MS2 run on zinc-blende CuCl (space group F-43m), +1.5% biaxial strain in the (110) plane (remark: without LO-TO splitting) finished: ω_max(Γ) = 160 cm⁻¹ [expt.: unstrained CuCl (F-43m): highest zone-centre phonon 173 cm⁻¹ (single crystal, 80 K, Raman)]
PET-OMAD-S+D3(BJ) (machine-learned potential) run on 6H-cadmium iodide (space group P-3m1, no. 164), (0001) in-plane biaxial strain of -3% (remark: without LO-TO splitting) finished: ω_max(Γ) = 164 cm⁻¹
DFT (PBEsol) run on intermetallic YHg (space group Pm-3m, no. 221), (001) in-plane biaxial strain of -2% (remark: doubtful: differences from other cells or methods may come from unequal k-meshes, smearings or other settings; without LO-TO splitting) finished: ω_max(Γ) = 106 cm⁻¹
DFT (PBE) run on t-zirconia, +0.5% strain applied along the [110] axis (remark: without LO-TO splitting) finished: ω_max(Γ) = 616 cm⁻¹ [expt.: unstrained ZrO2 (tetragonal, P42/nmc): highest zone-centre phonon 648 cm⁻¹ (powder, Raman spectroscopy)]
DFT (r2SCAN) run on intermetallic ZrTiCo2Bi2 (space group P-4m2, no. 115) (remark: without LO-TO splitting) finished: ω_max(Γ) = 250 cm⁻¹
SevenNet-0 (machine-learned potential) run on SnGe2SiO8 (space group P3, no. 143) (remark: without LO-TO splitting) finished: ω_max(Γ) = 1091 cm⁻¹
GFN1-xTB (tight binding) run on B2NP (space group R3m, no. 160) (remark: without LO-TO splitting) finished: ω_max(Γ) = 953 cm⁻¹
PET-OMat-S (machine-learned potential) run on MnFePd3Ni3 (space group Pmm2) (remark: without LO-TO splitting) finished: ω_max(Γ) = 243 cm⁻¹
DFT (r2SCAN) run on YRu2Si2 (yttrium ruthenium silicide) (space group I4/mmm, no. 139) (remark: without LO-TO splitting) finished: ω_max(Γ) = 402 cm⁻¹
MACE-MPA-0 (machine-learned potential) run on Ti2Sn3O10 (titanium tin oxide) (space group P-42_1m, no. 113) (remark: without LO-TO splitting) finished: ω_max(Γ) = 733 cm⁻¹
MACE-MPA-0 (machine-learned potential) run on LaScAl2O6 (space group I-42m) (remark: without LO-TO splitting) finished: ω_max(Γ) = 748 cm⁻¹
PET-OMAD-S (machine-learned potential) run on Mg3Hg2ZnS6 (magnesium mercury zinc sulfide) (space group P3m1, no. 156) (remark: without LO-TO splitting) finished: ω_max(Γ) = 386 cm⁻¹